Simulation summary

formula  space group  system  functional  result  lab value
FeSiO3  Pbca  -  HSEsol  incompressibility 90 GPa  bulk modulus 101 GPa (ferrosilite, 298 K, adiabatic, Voigt-Reuss-Hill average)
strontium bismuth niobate  Cmc21  r²SCAN-relaxed geometry  G0W0 from r2SCAN, plus r2SCAN's shift by spin-orbit coupling  calculated minimum direct band gap 4.01 eV  band gap 3.43 eV (orthorhombic)
cobalt(II,III) oxide  Fd-3m  -  r2SCAN+U  spin magnetic moment μ_S on the cobalt atom 2.45 μB  ordered moment 3.4 μB (spinel, for Co, neutron diffraction)
alpha-zirconium monosilicide  -  -  rVV10  unit-cell parameter a 7.052 Å; unit-cell parameter b 3.814 Å; length of lattice vector c 5.340 Å  a = 6.993, b = 3.784, c = 5.3 Å (powder, Debye-Scherrer XRD, on the paper's own axes)
nickel tungstate  P2/c  -  DFT (r2SCAN)  volume per atom 11 Å^3/atom  volume 10.65 Å³/atom (diffraction)
wurtzite cadmium selenide  P63mc  at the r2SCAN+rVV10 geometry  G0W0 from HSE06  calculated electronic band gap 2.0 eV  band gap 1.74 eV (α, 298 K)
Ba2YGaTe5  Cmc21  -  HSE06+D3  unit-cell parameter a 4.406 Å; unit-cell parameter b 19.721 Å; length of lattice vector c 13.829 Å  a = 4.441, b = 20.035, c = 14.053 Å (153 K, diffraction, on the paper's own axes)
inverse Heusler Fe2CoGa  -  -  DFT (PBEsol)  magnetic moment 1.2 μB per atom  Fe2CoGa (L2_1, Fm-3m): saturation moment per atom 1.27 μB
spinel zinc thiochromite  Fd-3m  -  DFT (PBEsol)  volume per atom 17 Å^3/atom  volume 17.72 Å³/atom (diffraction)
rock-salt lanthanum antimonide  -  -  MS2  volume per atom 34 Å^3/atom  volume 34.17 Å³/atom (diffraction)
α-gadolinium  -  -  DFT (LDA)  isotropic modulus of rigidity 24.8 GPa; orientation-averaged Young's modulus 62.0 GPa; isotropic Poisson ratio ν 0.251; elastic stiffness c11 79.4 GPa; elastic stiffness c12 28.8 GPa; elastic stiffness c13 18.9 GPa  shear modulus 22.3 GPa (hcp, 293 K), Young's modulus 57.3 GPa, Poisson's ratio 0.259 (polycrystal, 295 K), C11 66.7 GPa (α, hcp, single crystal, 298 K, adiabatic), C12 25.59 GPa (single crystal, 300 K), C13 20.7 GPa (single crystal)
mixed-valence perovskite CsAuI3  -  at the r2SCAN+rVV10 geometry  G0W0 from r2SCAN  calculated minimum direct band gap 0.91 eV  band gap 1.31 eV (mixed-valence double perovskite, direct)